According to r²SCAN+rVV10, Cu2ZnSnS2Se2 (Fmm2) (remark: doubtful: the gap is so narrow that the bands may be crossed or inverted) has a calculated band gap of 0.13 eV.
According to LC-ωPBE+SOC, CaWS4 (I41/a) has a calculated band gap of 6.32 eV.
As measured, unstrained Al2Se3 (Cc) has a band gap of 3.1 eV. According to r²SCAN+rVV10, Al2Se3 (Cc) (+2% biaxial strain in the (001) plane) has a calculated band gap of 2.48 eV.
At the AK13 level, RaMgPH (P3m1, No. 156) (+0.5% equibiaxial strain in (0001)) shows a calculated band gap of 3.23 eV.
At the HSE06 level, ScInS2 (P6_3/mmc, No. 194) (-4.5% (0001) biaxial strain, out-of-plane dimension fixed) shows a calculated band gap of 0.80 eV.
Experiment gives unstrained GeBi4Te7 (P-3m1) a band gap of 0.21 eV (electrical resistivity). At the HSE06 level, GeBi4Te7 (P-3m1, No. 164) (shear strain of +3% between the [1-100] and [0001] directions) shows a calculated band gap of 0.93 eV.
According to PBEsol, half-Heusler ZrRuSb has a calculated band gap of 0.00 eV.
At the TPSS level, In4NP2Sb (P-4m2, No. 115) shows a calculated band gap of 0.00 eV.
According to GW (G0W0@HSE06), Cs2SrMgBr6 (Fm-3m, No. 225) has a calculated band gap of 6.79 eV.
At the PBEsol level, ScInGa2N4 (P2/m, No. 10) (uniaxially strained by +2% along [001]) shows a calculated band gap of 0.72 eV.
According to M08-HX, BiScSb2S6 (R3m, No. 160) has a calculated band gap of 3.35 eV.
At the PBEsol level, BaSr5SSe3Te2 (Cm, No. 8) shows a calculated band gap of 1.64 eV.
According to HISS, EuZnSi (P6_3/mmc, No. 194) has a calculated band gap of 0.00 eV.
According to r²SCAN+D3(BJ), HgGaAlTe3Se (P1, No. 1) has a calculated band gap of 1.18 eV.
According to DD-RSH-CAM, CsInS2 (C2/c, No. 15) has a calculated band gap of 4.66 eV.
According to r2SCAN, Al3As2P (P3m1, No. 156) has a calculated band gap of 1.73 eV.
Experimentally, Al0.2Ga0.8As (alloy, F-43m) has a band gap of 1.7 eV (film, host layers of quantum well solar cell). According to HSE06, Ga4AlAs5 (R3m, No. 160) has a calculated band gap of 1.55 eV.
According to r²SCAN+rVV10, Pb6SnSe7 (R-3m, No. 166) has a calculated band gap of 0.42 eV.
At the RS-DDH level, RbSnGaF6 (P1, No. 1) (lattice fixed to that of RbSnAlF6) shows a calculated band gap of 7.53 eV.
At the SOGGA11-X level, RbTlBa2Br6 (R3, No. 146) shows a calculated band gap of 6.62 eV.
According to PBEsol, BaCF (C2/m, No. 12) has a calculated band gap of 3.26 eV.
According to LDA, Ca6SSe5 (C2/m, No. 12) has a calculated band gap of 1.82 eV.
According to HSE12+SOC, MgScRh4 (F-43m, No. 216) (lattice fixed to that of MgLaRh4) has a calculated band gap of 0.00 eV.
At the HSE06 level, Zr2Co2NiPd (C2/m, No. 12) shows a calculated band gap of 0.00 eV.
At the RS-DDH level, Y3ScS8 (P1, No. 1) shows a calculated band gap of 2.78 eV.
At the HSE06+D3(BJ) level, TaWCSe2 (P3m1) shows a calculated band gap of 0.00 eV.
At the DD-r²SCANH level, Ca2BaTe3 (P-3m1) (on the lattice of Ca2PbTe3) shows a calculated band gap of 2.29 eV.
At the PBEsol level, Cs2Ag2SeTe (P-6m2, No. 187) (lattice fixed to that of Rb2Ag2SeTe) shows a calculated band gap of 0.17 eV.
According to PBEsol, HfV2Pd2 (Cmcm, No. 63) has a calculated band gap of 0.00 eV.
At the PBEsol+DMFT level, Ba2MnZn2As2O2 (I4/mmm, No. 139) shows a calculated band gap of 0.56 eV.
According to PBEsol, CaRu2SiP (I4mm, No. 107) (lattice fixed to that of SrRu2SiP) has a calculated band gap of 0.00 eV.
At the PBEsol level, Al3PSb2 (I-4m2, No. 119) (+1% (110) biaxial strain, out-of-plane dimension fixed) shows a calculated band gap of 0.74 eV.